Compound; Space group; System; Method; Remark; Result; experiment
orthorhombic SrH2; -; -; PW91; -; volume 15.0 A^3/atom; volume 14.93 Å³/atom (293 K, diffraction)
tetragonal ZnSnO2; P4mm; external pressure of 2 GPa; PBE+D3(BJ); -; volume 15.5 A^3/atom; -
trigonal PbGe2Te3; P-3m1; -; PBE; -; "elastic stiffness constant C13 30.50 GPa; elastic stiffness constant C33 75.67 GPa; elastic stiffness constant C44 49.57 GPa; Poisson's ratio (Hill) 0.196; speed of sound (longitudinal, polycrystalline) 3.624 km/s; transverse elastic wave velocity in the polycrystal 2.229 km/s"; -
hexagonal BN; P-6m2; +0.5% strain applied along the [11-20] axis; LDA; -; volume 8.4 A^3/atom; unstrained BN (F-43m): volume 5.91 Å³/atom (diffraction)
tetragonal K2PtH4; I4/mmm; -0.8% strain applied along the [100] axis; PBEsol; -; volume 17.7 A^3/atom; -
Sc2MnS4; Fd-3m; +1.6% uniaxial strain along [001]; HSE06; -; calculated band gap 1.86 eV; -
C11b Cr2Al; I4/mmm; -1% uniaxial strain along [110]; PBEsol; -; frequency of the lowest Γ-point optical mode (negative values denote imaginary frequencies) 216.1 cm^-1; -
cubic CrIr3; Pm-3m; -; PBE; -; magnetic moment per atom 0.31 μB per atom; -
Mn2Co2N; P4/mmm; +1% biaxial strain in the (110) plane; PBEsol; -; volume 10.2 A^3/atom; -
IrCoGe2; P21; -; PBE; without LO-TO splitting; highest-frequency Γ mode without LO–TO splitting 285 cm^-1; -
trigonal Zr4Al2CN; P-3m1; -; vdW-DF-C09; -; electronic density of states near the Fermi level (within about 0.2 eV) 0.398 states/eV per atom; -
orthorhombic Cu2NiSn; Amm2; +2% biaxial (001) strain at constant perpendicular cell length; PBEsol; -; "nearest-neighbor distance averaged over all atoms 2.582 angstrom; shortest Sn–neighbor distance in the first coordination shell 2.672 angstrom; longest Sn bond length in the first coordination shell 2.776 angstrom"; -
monoclinic Ga2PAs; Pm; +2.4% biaxial (010) strain at constant perpendicular cell length; GLLB-SC; -; CBM effective mass 0.08 m0; -
orthorhombic HfNb2TiO8; Cmm2; -; PW91; -; magnetic moment per atom 0.11 μB per atom; -
SrSi2-type BaSi2; -; -; r2SCAN; -; volume 25.5 A^3/atom; BaSi2 (P-3m1): volume 25.20 Å³/atom (diffraction)
cubic Al2Ru; Fm-3m; -; PET-OMAD-S (machine-learned potential); -; volume 16.3 A^3/atom; -